Calculated properties

crystal  symmetry  case  method  remark  net moment [μB per atom]  measured
trigonal PbVNAs  P3m1  -  GGA-PBEsol  -  0.28  -
Fe4CoPd  Pm  -  GGA-PBEsol  -  2.06  -
MnCo4Ni3  P-4m2  +3% biaxial strain in the (100) plane, other dimensions held  GGA-PBEsol  -  1.46  -
trigonal VSn₃S₇Se  P3m1  (0001) biaxial strain, ε = +2%  HSE  -  0.08  -
rhombohedral EuAl₂B₂O₇  R-3c  -  PBE+U  -  0.58  -
Cu3Au-type Ni₃Pt  -  (001) biaxial strain, ε = +2.25%  r²SCAN  -  0.72  unstrained Ni3Pt (Cu3Au type, Pm-3m): saturation moment per atom 0.415 μB (0 K, ordered state)
orthorhombic vanadium tantalum oxide VTaO₄  Cmmm  -  PW91  -  0.33  -
Mn4N  Pm-3m  -  GGA-PBE  doubtful  0.28  net moment 0.22 μB/atom (on a bulk sample)